DFT results

Within GGA-PBE, MoP (space group P-6m2) (+3.38% shear strain between [1-100] and [11-20]) is found to have a calculated band gap of 0.0 eV. Measurements on unstrained MoP (P-6m2) find a band gap of 0 eV (a metal, no gap).

Within PBE0@PBE, InGa2Al3Sb6 (space group Cm) is found to have a calculated band gap of 1.9 eV.

cubic perovskite SrCoO3 (space group Pm-3m) (spins ferromagnetic) was studied in MS2, where its calculated band gap equals 0.0 eV.

Within rSCAN, Al5PSb4 (space group R3m, No. 160) is found to have a calculated band gap of 0.5 eV.

AlCuTi2 (space group Cmmm, No. 65) (ε_[100] = +2.4%, uniaxial) was studied in GGA-PBE, where its calculated band gap equals 0.0 eV.

Ba2YNbO6 (space group Fm-3m) was studied in r²SCAN, where its calculated band gap equals 3.5 eV. As measured, it has a band gap of 3.8 eV (powder, diffuse reflectance).

Within HSEsol, wurtzite InN (space group P63mc) is found to have a calculated band gap of 0.5 eV. In the lab, it shows a band gap of 0.7 eV (approximate).

HfO6SrTi2 (space group P4/mmm, No. 123) was studied in TPSS, where its calculated band gap equals 0.0 eV.

O5TiW (space group Pmn2_1, No. 31) (biaxial ε_∥ = +0.5%, (010) plane) was studied in GGA-PBEsol, where its calculated band gap equals 0.8 eV.

Within GGA-PBE, CoGe3Pd2Ti3 (space group Amm2, No. 38) (shear strain of +1.5% between the [010] and [001] directions) is found to have a calculated band gap of 0.0 eV.

calcite-type InBO3 (space group R-3c) (-1.5% biaxial strain in the (0001) plane) was studied in HSE06@PBE, where its calculated band gap equals 4.8 eV. Experiment gives unstrained InBO3 (R-3c) a band gap of 5.4 eV (powder).

Within GGA-PBEsol, Mo2NbW (space group Fm-3m, No. 225) is found to have a calculated band gap of 0.0 eV.